Calculated properties

When Mn2Fe3Ni9P7 in P-6 is calculated with r²SCAN, the cell volume per atom is 11.3 Å³ per atom.
Measurements on PbUTe2O8 (P21/c) find a volume of 15.80 Å³/atom (diffraction). We ran r2SCAN+rVV10 on moctezumite (PbUTe2O8) and found that its cell volume per atom is 15.4 Å³ per atom.
We ran r²SCAN on Li2PdGeO4 in P4/nmm (no spin) and found that its cell volume per atom is 12.3 Å³ per atom.
We ran HSEsol on NaLi3Cl4 in R-3m and found that its cell volume per atom is 17.4 Å³ per atom.